Compound, Space group, System, Method, Remark, Result, observed
rhombohedral antimony (11-20), -, thickness t = 4.4 Å, PET-MAD-S 1.6 (machine-learned potential), -, surface energy γ 0.30 J m⁻², -
Ge5Si3, P3m1, "Al substituting for Ge (site 3 of 5), 5% Al", DFT-PBE, -, calculated E_gap (HOMO-LUMO) 0.000 eV, -
RuCoNiGe6, P3m1, "In substituting for Ge (next to 1 Co, 6 Ge and 3 Ru), 1 in 24", DFT-r2SCAN, doubtful: it includes the strain energy of another functional's geometry, ΔE_sub -0.53 eV, -
melilite-type Ba2ZnGe2O7, -, "neutral O vacancy (next to 1 Ge), 24 atoms/cell", DFT-HSE06, -, calculated widest gap in the density of states around E_F 4.047 eV; calculated E_gap (HOMO-LUMO) 4.047 eV, -
rhombohedral potassium lutetium sulfide, R-3m, -, HSE06@PBE, -, calculated energy gap 3.39 eV, "optical gap 4.03 eV (at room temperature, by photoluminescence excitation, on Eu-doped single-crystalline platelets)"
trigonal Mg4I7Br, P3m1, -, PET-OMAD-S+D3(BJ) (machine-learned potential), -, ΔE_f -1.46 eV/atom, -
rhombohedral SnSb2Te4, R-3m, "isolated sheet, number of layers: 1", DFT (LDA), -, electron affinity χ 4.36 eV, -
cubic Sr2TiFeO6 (strontium titanium iron oxide), Fm-3m, -, DFT-r2SCAN, -, electronic density of states near the Fermi level (within about 0.4 eV) 0.159 states/eV per atom; spin polarisation in the vicinity of the Fermi level 89.85 %; largest atomic spin magnetic moment 3.257 μ_B, -
orthorhombic PtSi, Pnma, "neutral C interstitial, 32-atom cell, Si-rich", optB88-vdW, doubtful: it includes the strain energy of another functional's geometry, defect formation enthalpy ΔH_f 4.28 eV, -
TaVO5, P2/m, -, DFT-PBEsol, doubtful: it relaxed to a cell whose proportions differ from the given one's by over 8%, ΔE_f -2.53 eV/atom, -
rock-salt yttrium nitride, -, -, DFT-r2SCAN, -, lattice parameter along the a axis 4.896 Å; density ρ 5.824 g/cm^3; average distance from each atom to its closest neighbor 2.448 Å; smallest interatomic separation 2.448 Å, "a = 4.877 Å (NaCl type, 296 K), density 5.89 g/cm³ (X-ray density)"
tetragonal MgZnO2 (magnesium zinc oxide), P-4m2, -, DFT-PBE, -, calculated widest gap in the density of states around E_F 1.889 eV; calculated E_gap (HOMO-LUMO) 1.889 eV, "MgZnO2 (alloy, P63mc): band gap 4.5 eV (film)"
wurtzite AlN, P63mc, "neutral N interstitial, 36-atom cell, N-rich", SevenNet-0+D3(BJ) (machine-learned potential), -, defect formation enthalpy ΔH_f 3.49 eV, -
orthorhombic manganese silicon nitride, Pna21, "Ga-for-Si substitution, 1-in-8 replacement", DFT-PBEsol, doubtful, net μ_spin per cell 0.061 μ_B; largest atomic spin magnetic moment 3.899 μ_B, -
hexagonal tungsten mononitride, P63/mmc, "neutral N self-interstitial, 32 atoms/cell", DFT-PBE, -, electronic density of states near the Fermi level (within about 0.4 eV) 0.335 states/eV per atom, -
hexagonal intermetallic MoRu (11-20), P-6m2, thickness t = 4.1 Å, DFT-PBEsol, -, surface energy γ 2.99 J m⁻², -
wurtzite BP, P63mc, "(10-10) surface, 11.1 Å film", SevenNet-0+D3(BJ) (machine-learned potential), -, surface energy γ 1.57 J m⁻², -
rhombohedral InGaO3 (indium gallium oxide), R3c, "Si-for-Ga substitution, 1-in-8 replacement", PET-OMat-S (machine-learned potential), -, ΔE_sub -1.21 eV, -
ferroelectric LiTaO3, R3c, "W substituting for Ta, 1 in 8", DFT-PBEsol, doubtful, net μ_spin per cell 0.331 μ_B; largest atomic spin magnetic moment 0.186 μ_B, -
hexagonal intermetallic Li2Pt, P6/mmm, -, DFT-r2SCAN, -, electronic density of states near the Fermi level (within about 0.2 eV) 0.215 states/eV per atom; mean Fermi speed 8.704 10⁵ m/s, -
intermetallic PdAl, -, "slab cut parallel to the (110) plane, approximately 9 Å thick, with Ti on the outermost Al sites", DFT-PBE, -, electronic density of states near the Fermi level (within about 0.2 eV) 0.740 states/eV per atom, -
zinc-blende SiGe, -, -, DFT-PBE, -, G_VRH 56.20 GPa; VRH-averaged elastic modulus E 134.5 GPa; elastic stiffness coefficient c11 130.6 GPa; elastic stiffness coefficient c12 45.69 GPa; elastic stiffness coefficient c44 67.83 GPa; Poisson's ratio ν_H in the Hill approximation 0.197, -
tetragonal intermetallic IrCu7, P4/mmm, -, DFT (LDA), -, electronic density of states near the Fermi level (within about 0.4 eV) 0.482 states/eV per atom, -
trigonal GaAl2P3 (gallium aluminum phosphide), P3m1, -, DFT-PBEsol, -, lattice parameter along the a axis 3.862 Å; length of lattice vector c 9.456 Å, -